Calculated properties

Formula & Symmetry & System & Theory & Remark & Result & measured \\
\hline
rhombohedral Cd2Mg2S3Se & No. 160 & - & GGA-PBEsol & - & harmonic average of the effective mass of holes over crystal directions 0.409 m0 & - \\
alpha-SeSn & No. 62 & uniaxial strain ε = +1.5% along [001] & rev-vdW-DF2 & - & harmonic average of the effective mass of holes over crystal directions 0.266 m0; ΔE vs. the undeformed cell 0.372 meV per atom; uniaxial tensile stress (negative in compression) 0.318 GPa & unstrained SeSn (Pnma): hole mass = 0.35 m_e (photoemission) \\
trigonal At2Sr & No. 164 & - & DFT-LDA & - & harmonic average of the effective mass of holes over crystal directions 0.575 m0 & - \\
cubic AgCs2H6Sc & No. 225 & - & HSE06 hybrid DFT & doubtful & harmonic average of the effective mass of holes over crystal directions 1.271 m0 & - \\
triclinic C5H13N3O3 & No. 2 & under biaxial strain of -2% in the (001) plane & r²SCAN+rVV10 & doubtful & harmonic average of the effective mass of holes over crystal directions 6.887 m0 & - \\
AlNF & C2/m & - & optB86b-vdW & - & harmonic average of the effective mass of holes over crystal directions 0.406 m0 & - \\
PbCd3S2Se2 & R3m & - & BLYP & - & harmonic average of the effective mass of holes over crystal directions 0.717 m0 & - \\
orthorhombic C6H2Br2N2O & No. 19 & under 2 GPa pressure & rVV10 & doubtful & harmonic average of the effective mass of holes over crystal directions 6.357 m0 & - \\